DFT results

Calculations on orthorhombic Cr$_2$TaNbO$_8$ in Imm2 with HSE06 yield a largest spin moment on one atom of 2.879 μB.

Calculations on monoclinic Ga$_2$AlBP$_4$ in Cm with MACE-MPA-0 (machine-learned potential) yield a volume of 18.5 Å³/atom.

Calculations on hexagonal Ca$_2$Y$_2$CBi$_2$ in P-6m2 with PET-MAD-S 1.6 (machine-learned potential) yield an energy of formation of -0.52 eV/atom.

With PBEsol, we obtain for cubic Li$_6$CoCl$_8$ in Fm-3m a volume of 17.4 Å³/atom. In experiments on Li6CoCl8 (Fm-3m), the volume is 17.99 Å³/atom (diffraction).

With PBEsol, we obtain for TaVN2 in P-6m2 (remark: without LO-TO splitting) a top optical phonon of 652 cm-1.

With r2SCAN+D3(BJ), we obtain for 1T-TiSe$_2$ (+2% (0001) biaxial strain) a strain normal to the (0001) plane of -1.594 %.

With MACE-MPA-0 (machine-learned potential), we obtain for trigonal InSbO$_4$ in P3$_1$21 a volume of 19.0 Å³/atom.

With PBE, we obtain for orthorhombic Sr$_2$CuO$_3$ in Immm a longest distance from Cu to its first shell of neighbours of 1.989 Å.

With LDA, we obtain for orthorhombic HfSnO$_4$ in Cmmm a static permittivity of 16.3.

Calculations on tetragonal Ti$_2$TaCo$_3$ in P4/mmm with LDA yield a density of 10.01 g/cm³, a mean distance to the nearest neighbour of 2.480 Å, a lattice constant a of 2.853 Å, a lattice constant c of 9.238 Å and a mean distance from the Co site to its first shell of neighbours of 2.686 Å.

With PBEsol, we obtain for orthorhombic Pb$_2$SnS$_2$Te in Immm a lattice constant a of 4.246 Å, a lattice constant b of 6.049 Å, a lattice constant c of 12.74 Å, a density of 7.357 g/cm³, a mean distance to the nearest neighbour of 2.939 Å and a shortest distance from Sn to its first shell of neighbours of 2.910 Å.

With PBE, we obtain for rhombohedral IrCoSi$_4$ in R-3m a density of 7.086 g/cm³, a mean distance to the nearest neighbour of 2.333 Å, a lattice constant a of 3.874 Å, a lattice constant c of 19.66 Å and a mean distance from the Ir site to its 8 nearest neighbours of 2.470 Å.